1. CuPt-type PtAg: CHGNet 0.3.0 (machine-learned potential) volume 17 Å3/atom
2. Co4Cu (Cm), -3% uniaxial strain along [100]: PBEsol magnetic moment 1.2 μ_B/atom
3. HgZnS2 (P3m1): PBE Hill shear modulus 20.93 GPa, E_Hill 55.96 GPa, elastic stiffness constant C11 80.99 GPa, elastic stiffness constant C12 42.45 GPa, elastic stiffness constant C13 39.55 GPa, elastic stiffness constant C33 114.9 GPa
4. ordered Hf0.4Zr0.6C (R-3m): PBEsol volume 13 Å3/atom
5. NbPO5 (Cc), on the lattice of NbSbO5: r²SCANh calculated band gap 3.9 eV
6. rutile TiO2, -1% biaxial strain in the (001) plane: PET-OMat-S+D3(BJ) (machine-learned potential) strain energy 2.306 meV/atom, mean in-plane stress (negative in compression) -3.563 GPa
7. SnZnO2 (R-3m): rev-vdW-DF2 heat of formation -1.3 eV atom⁻¹
8. MnP-type NiSi (Pnma), -1.2% uniaxial strain along [001]: CHGNet 0.3.0 (machine-learned potential) (remark: without LO-TO splitting) highest optical phonon frequency at Γ 316 1/cm; vs observed: NiSi (Pnma): highest zone-centre phonon 398 cm⁻¹ (film, Raman scattering at room temperature)
9. ScBa2NbO6 (P4/mmm), +1.6% biaxial strain in the (001) plane, other dimensions held: r2SCAN average nearest-neighbor distance 2.193 Å, distance from scandium to the closest atom in its first coordination shell 2.091 Å, maximum first-shell bond length around scandium 2.217 Å
10. Sr2ScTaO6 (Pmm2): PBEsol heat of formation -3.2 eV atom⁻¹
11. rock-salt LaN (Fm-3m), -2.4% uniaxial strain along [001]: LDA volume 18 Å3/atom; vs observed: unstrained LaN (Fm-3m): volume 18.62 Å³/atom (diffraction)
12. Zr2SiGe3N8 (Cm): GLLB-SC (remark: doubtful) direction-averaged hole mass m_h (harmonic mean) 0.616 mₑ
13. La3AlO6 (Amm2): GW (G0W0 from PBE) calculated band gap 4.5 eV
14. Li2BaSrH6 (P4/mmm): PBE heat of formation -0.5 eV atom⁻¹
15. SnGeSi2O8 (P3): r2SCAN heat of formation -2.3 eV atom⁻¹
16. Hf4Zr2C3N3 (Cm), -1.2% biaxial strain in the (010) plane: RPBE electronic density of states near the Fermi level (within about 0.4 eV) 0.227 states/eV per atom